First-principles data

Within PBE+U, Li$_{2}$MnF$_{4}$ [P4$_{3}$22] is found to have a heat of formation of -3.1 eV per atom.
NaBiHf2O6 [P4/mmm] was studied in PBE0@PBE, where its computed smallest valence-to-conduction band gap at the same k-point equals 4.830 eV.
B2 FeSi was studied in LDA (remark: doubtful: it includes the strain energy of another functional's geometry), where its heat of formation equals -0.5 eV per atom. Measurements on FeSi (P213) find a formation enthalpy of -0.404 eV/atom.
Within PET-MAD-S 1.6+D3(BJ) (machine-learned potential), ordered Ti$_{0.25}$Zr$_{0.75}$O$_{2}$ [I4/mmm] (at a pressure of 2 GPa) is found to have an average volume per atom of 10 Å^3/atom.
ZrGeO$_{4}$ [P2$_{1}$] was studied in SevenNet-0 (machine-learned potential) (remark: doubtful: it relaxed to a cell whose proportions differ from the given one's by over 8%; without LO-TO splitting), where its highest optical phonon frequency at Γ equals 727 cm-1. In experiments on ZrGeO4 (I41/a), the highest zone-centre phonon is 802 cm⁻¹ (powder, Raman spectroscopy).
Ru$_{2}$Co$_{3}$Zn$_{5}$ [P-6m2] was studied in SevenNet-0 (machine-learned potential), where its min. optical phonon freq. at Γ (imag. as negative) equals 14.98 cm-1.
Within PBEsol, ordered Hf$_{0.5}$Ti$_{0.5}$O$_{2}$ [P-4m2] is found to have an a of 3.469 angstrom, a cell parameter along the c axis of 5.125 angstrom, a ρ of 7.817 g/cm³ and a mean nearest-neighbour distance of 1.977 angstrom. When Hf0.5Ti0.5O2 (Pbcn) is measured, the density is 7.21 g/cm³.
ZrCuSiAs [P4/nmm] ((001) plane strained biaxially by +1%) was studied in PBEsol, where its density of states N(E) averaged over approximately E$_{F}$ ± 0.2 eV equals 0.174 states/eV per atom, its E$_{strain}$ equals 2.421 meV/atom and its average of the two in-plane principal stresses (tension taken as positive) equals 2.499 GPa.
La$_{4}$FeCuO$_{8}$ [Cmmm] ((010) plane strained biaxially by -1.6%) was studied in PBEsol, where its magnetization M equals 0.2 μB/atom.
Within PW91, cubic perovskite SrFeO3 [Pm-3m] (spins alternating (111) planes) is found to have a computed energy gap of 0.0 eV. In the lab, SrFeO3 (Pm-3m) shows a band gap of 0.0 eV (film, ellipsometry).
Laves phase KBi$_{2}$ was studied in r2SCAN, where its ρ equals 6.988 g/cm³, its mean nearest-neighbour distance equals 3.568 angstrom, its a equals 9.542 angstrom and its average K-site bond length (16 nearest neighbors) equals 4.000 angstrom. As measured, it has a = 9.52 Å (cF24).
Within PET-OMAD-S (machine-learned potential), Cs2GeBrI5 [I4mm] is found to have a bulk modulus K of 11 GPa.
ReSSe [R3m] was studied in r2SCAN+rVV10 (remark: doubtful: it relaxed to a cell whose proportions differ from the given one's by over 8%), where its density of states N(E) averaged over approximately E$_{F}$ ± 0.2 eV equals 0.810 states/eV per atom, its average Fermi velocity equals 1.945 10⁵ m/s, its elastic constant C$_{11}$ equals 51.33 GPa, its elastic constant C$_{12}$ equals 132.0 GPa, its elastic constant C$_{13}$ equals 18.71 GPa and its elastic constant C$_{33}$ equals 44.47 GPa.
Mg6SnAs [Amm2] was studied in PET-OMat-S (machine-learned potential), where its min. optical phonon freq. at Γ (imag. as negative) equals 46.57 cm-1.
Within MACE-MPA-0 (machine-learned potential), FeCo2Pd2 [I4/mmm] is found to have a Hill shear modulus of 52.92 GPa, a Young's modulus E in the Hill approximation of 142.4 GPa, an elastic constant C$_{11}$ of 205.2 GPa, an elastic constant C$_{12}$ of 104.8 GPa, an elastic constant C$_{13}$ of 146.8 GPa and an elastic constant C$_{33}$ of 173.2 GPa.
Within PBE, In$_{5}$NP$_{2}$As$_{2}$ [R3m] is found to have a ρ of 5.211 g/cm³, a mean nearest-neighbour distance of 2.489 angstrom, an a of 4.156 angstrom, a cell parameter along the c axis of 51.13 angstrom and a first-shell ⟨d⟩ at the In site of 2.551 angstrom.